Calculated properties

crystal & symmetry & system & functional & remark & result & measured \\
\hline
MnS (manganese sulfide) & P6₃/mmc, #194 & at a pressure of 5 GPa & PBE & - & density of states within about 0.2 eV of the Fermi level 0.417 states/eV per atom; largest spin moment on one atom 2.438 μB & MnS (α, Fm-3m) at ambient pressure: ordered moment 5 μB (for Mn, low temperature, neutron diffraction) \\
NbO₄W & I4̄m2, #119 & (001) in-plane biaxial strain of +2.4%, no out-of-plane cell relaxation & PBE & - & density of states within about 0.2 eV of the Fermi level 0.283 states/eV per atom; energy relative to the unstrained cell 28.12 meV/atom; mean in-plane stress, positive in tension 15.63 GPa & - \\
AgGaMgPt & F4̄3m, #216 & - & rev-vdW-DF2 & - & density of states within about 0.2 eV of the Fermi level 0.322 states/eV per atom; mean Fermi velocity 10.06 10⁵ m/s & - \\
Ge₂Si₂TaW & P4mm, #99 & - & LDA & - & density of states within about 0.2 eV of the Fermi level 0.257 states/eV per atom & - \\
L10 CoPt & P4/mmm & - & PBEsol & - & density of states within about 0.2 eV of the Fermi level 1.108 states/eV per atom; mean Fermi velocity 3.874 10⁵ m/s; spin polarisation near the Fermi level -61.95 %; largest spin moment on one atom 1.817 μB; Drude plasma energy (mean over directions) 7.071 eV; Drude plasma energy (in the basal plane) 7.289 eV & ordered moment 1.7 μB (for Co, on a powder) \\
Al₂Co & P3̄m1, #164 & - & PBEsol & - & density of states within about 0.2 eV of the Fermi level 0.611 states/eV per atom; spin polarisation near the Fermi level -3.29 %; largest spin moment on one atom 0.450 μB; Drude plasma energy (mean over directions) 5.723 eV; Drude plasma energy (in the basal plane) 5.358 eV; Drude plasma energy (along c) 6.391 eV & - \\
Co₃FeMnNi₃ & P4̄m2, #115 & - & LDA & - & density of states within about 0.2 eV of the Fermi level 1.253 states/eV per atom; spin polarisation near the Fermi level 10.06 %; largest spin moment on one atom 2.447 μB & - \\
GdIr3 & Pm-3m & - & WC & - & density of states within about 0.2 eV of the Fermi level 1.015 states/eV per atom; mean Fermi velocity 4.255 10⁵ m/s; spin polarisation near the Fermi level 13.32 %; largest spin moment on one atom 6.890 μB & - \\
AgCu₅NiPt & Pmm2, #25 & uniaxial strain ε = +0.75% along [001] & PBE & - & density of states within about 0.2 eV of the Fermi level 0.483 states/eV per atom; energy relative to the unstrained cell 0.040 meV/atom; uniaxial stress, positive in tension 0.345 GPa & - \\
NiPd & R3̄m, #166 & - & LDA & - & density of states within about 0.2 eV of the Fermi level 1.762 states/eV per atom; mean Fermi velocity 2.680 10⁵ m/s; spin polarisation near the Fermi level -73.90 %; largest spin moment on one atom 0.785 μB & - \\
Pb4C3Ge & P-4m2 & - & r²SCAN & doubtful & density of states within about 0.2 eV of the Fermi level 0.171 states/eV per atom & - \\
AuHf & Pm3̄m, #221 & - & r²SCAN & - & density of states within about 0.2 eV of the Fermi level 1.145 states/eV per atom; mean Fermi velocity 4.158 10⁵ m/s & - \\
LaHF & F-43m & at 12 GPa & PBE & - & density of states within about 0.2 eV of the Fermi level 0.429 states/eV per atom; mean Fermi velocity 4.256 10⁵ m/s & - \\
N₂VZr & P4/mmm, #123 & - & r²SCAN & - & density of states within about 0.2 eV of the Fermi level 0.433 states/eV per atom; mean Fermi velocity 3.851 10⁵ m/s; spin polarisation near the Fermi level 55.63 %; largest spin moment on one atom 1.913 μB & - \\
LaRu₄Sb₄Y & C2/m, #12 & - & PBEsol & - & density of states within about 0.2 eV of the Fermi level 0.499 states/eV per atom & - \\
As₃I₃ScV & Pm, #6 & (001) plane strained biaxially by +2.4% & PBE+D3(BJ) & - & density of states within about 0.2 eV of the Fermi level 0.519 states/eV per atom; spin polarisation near the Fermi level 70.43 %; largest spin moment on one atom 2.048 μB; energy relative to the unstrained cell 6.095 meV/atom; mean in-plane stress, positive in tension 1.398 GPa & - \\